1. (11-20)-oriented trigonal CoLiNa₂H₆ surface [P-3m1], 10.0 Å thin film: DFT-LDA computed smallest direct gap 1.171 eV
2. rhombohedral BiI₃ [R-3]: SCAN+rVV10 volume 42.9 Å³/atom; vs experimental value: volume = 42.23 Å³/atom (diffraction)
3. (010)-oriented orthorhombic Rh₂Sc₇Se₂ surface [Imm2], 21.0 Å thin film: HSE06 hybrid DFT computed band gap 0.00 eV
4. monoclinic PtCoReV [P2/m]: r2SCAN meta-GGA density 15.57 g/cm³, mean distance to the nearest neighbour 2.590 Å, mean distance from Re to its 12 nearest neighbours 2.649 Å
5. (101)-oriented tetragonal Ag₃Pt₂ surface [I4/mmm], 5.5 Å thin film: r2SCAN meta-GGA mean distance to the nearest neighbour 2.687 Å, distance between the film's outermost nuclei 4.666 Å, shortest distance between two atoms 2.550 Å
6. monoclinic In₂La₂Tl₃RbO₈ [C2/m]: MACE-MPA-0 (machine-learned potential) bulk modulus 77 GPa
7. orthorhombic ReMo₂ZrS₈ [Pmm2], indium dopant on a molybdenum site (In_Mo) (site 2 of 2), 1 in every 4 substituted: r2SCAN meta-GGA (remark: doubtful: it includes the strain energy of another functional's geometry) substitution energy 3.00 eV
8. orthorhombic TlCs₂Sb [Imm2]: PET-MAD-S 1.6 (machine-learned potential) energy of formation -0.50 eV/atom